DFT results

We ran MACE-MPA-0 (machine-learned potential) on GeSi₅ (No. 44) and found that its atomic volume is 20.9 Å³ per atom.

We ran DFT-PBEsol on WC-type TaC and found that its atomic volume is 11.3 Å³ per atom. When TaC (Fm-3m) is measured, the volume is 11.04 Å³/atom (diffraction).

We ran SevenNet-l3i5 (machine-learned potential) on the tin lead silicide Sn₂Pb₃Si₃ (No. 6) and found that its atomic volume is 33.0 Å³ per atom.

When the magnesium zinc selenide MgZnSe₂ (No. 115) is calculated with DFT-PBEsol, the atomic volume is 24.2 Å³ per atom.

When gamma-CuBr (No. 216) is calculated with r2SCAN+D4, the atomic volume is 22.3 Å³ per atom. When it is measured, the volume is 23.09 Å³/atom (diffraction).

When Mg2SiGeO6 (Cm) is calculated with MACE-MPA-0 (machine-learned potential), the atomic volume is 10.0 Å³ per atom.

When chalcopyrite CuGaTe₂ is calculated with DFT-PBEsol, the atomic volume is 26.8 Å³ per atom.

We ran DFT-PBEsol on monoclinic LiYO2 (P21/c) and found that its atomic volume is 12.8 Å³ per atom. As measured, it has a volume of 12.87 Å³/atom (diffraction).

We ran PET-MAD-S 1.6+D3(BJ) (machine-learned potential) on Bi2Sb2Se3Te2S (Cm) and found that its atomic volume is 29.8 Å³ per atom.

When In₃PAs₂ (No. 20) is calculated with SevenNet-0 (machine-learned potential), the atomic volume is 28.3 Å³ per atom.

We ran PET-OMat-S (machine-learned potential) on NiPdCo4S8 (F-43m) and found that its atomic volume is 15.1 Å³ per atom.

When the gallium aluminum carbide Ga₂Al₂C₃ (No. 166) is calculated with DFT-PBE, the atomic volume is 12.2 Å³ per atom.